{"formula": "MoAlOCl4", "sg": "C2/m", "xc": "r2SCAN+rVV10", "remark": "doubtful", "net magnetic moment [μB per atom]": 0.12}
{"formula": "MnFe2Sn3", "sg": "Cmmm", "xc": "PBEsol", "net magnetic moment [μB per atom]": 0.87}
{"formula": "MoGaOBr4", "sg": "C2", "case": "on the lattice of MoGaOCl4", "xc": "HSE06", "net magnetic moment [μB per atom]": 0.14}
{"formula": "TaCr2S6", "sg": "C2/m", "xc": "r2SCAN", "net magnetic moment [μB per atom]": 0.57}
{"formula": "CsOsF6", "sg": "R-3", "case": "-3% [1-100] uniaxial strain", "xc": "LDA", "net magnetic moment [μB per atom]": 0.38}
{"formula": "CrAu4", "sg": "I4/m", "xc": "WC", "remark": "not the ground state", "net magnetic moment [μB per atom]": 0.75}
{"formula": "MnPtO4", "sg": "P-1", "xc": "HSE06", "net magnetic moment [μB per atom]": 0.00}
{"formula": "ScMn2Si2", "sg": "I4/mmm", "case": "on the lattice of DyMn2Si2", "xc": "TM", "net magnetic moment [μB per atom]": 0.77}
{"formula": "Co2NiCu3Zn3Al3", "sg": "Cmm2", "xc": "r2SCAN", "net magnetic moment [μB per atom]": 0.18}
{"formula": "TaV2Pd9", "sg": "P-3m1", "xc": "r2SCAN", "net magnetic moment [μB per atom]": 0.31}
{"formula": "Heusler NbCo2Al", "sg": "Fm-3m", "case": "+4.5% shear strain between [001] and [110]", "measured": "unstrained NbCo2Al (Fm-3m): saturation moment per atom 0.3375 μB", "xc": "PBEsol+SOC", "net magnetic moment [μB per atom]": 0.50}
{"formula": "MnGa2O4", "sg": "P-3m1", "xc": "r2SCAN+rVV10", "remark": "not the ground state", "net magnetic moment [μB per atom]": 0.70}
{"formula": "La2CrNiO6", "sg": "R-3", "xc": "PBEsol+SOC", "net magnetic moment [μB per atom]": 0.40}
{"formula": "ZrCo2As2", "sg": "I4/mmm", "case": "on the lattice of ZrCo2P2", "xc": "HSE06", "net magnetic moment [μB per atom]": 0.31}
{"formula": "VZnSe2", "sg": "P-4m2", "xc": "HSE06+D3(BJ)", "net magnetic moment [μB per atom]": 0.00}
{"formula": "Gd2Co2Si3Ge3", "sg": "C2", "xc": "r2SCAN", "net magnetic moment [μB per atom]": 1.39}
{"formula": "GdPd2In", "sg": "Immm", "xc": "HISS", "net magnetic moment [μB per atom]": 1.84}
{"formula": "ScFeB2O6", "sg": "R-3", "xc": "PBEsol+SOC", "remark": "not the ground state", "net magnetic moment [μB per atom]": 0.50}
{"formula": "K2MnCl5Br", "sg": "I4mm", "xc": "PBEsol", "net magnetic moment [μB per atom]": 0.33}
{"formula": "cubic perovskite SrFeO3", "sg": "Pm-3m", "measured": "saturation moment per atom 0.7 μB (in a saturating field, 4 K, pulsed-field magnetization along [111])", "xc": "LDA", "net magnetic moment [μB per atom]": 0.64}
{"formula": "ScCo2Ag", "sg": "P4/mmm", "xc": "LDA", "net magnetic moment [μB per atom]": 0.42}
{"formula": "Ca2MnO2Cl2", "sg": "I4/mmm", "xc": "PBEsol+SOC", "net magnetic moment [μB per atom]": 0.60}
{"formula": "SrMoF6", "sg": "I4/m", "case": "[110] axis strained by +2%, remaining dimensions unchanged", "xc": "HSE06", "net magnetic moment [μB per atom]": 0.25}
{"formula": "kagome FeGe", "case": "-2.4% [1-100] uniaxial strain", "measured": "unstrained FeGe (B20, P213): saturation moment per atom 0.5 μB (bulk, field-saturated helimagnet)", "xc": "rev-vdW-DF2", "net magnetic moment [μB per atom]": 0.68}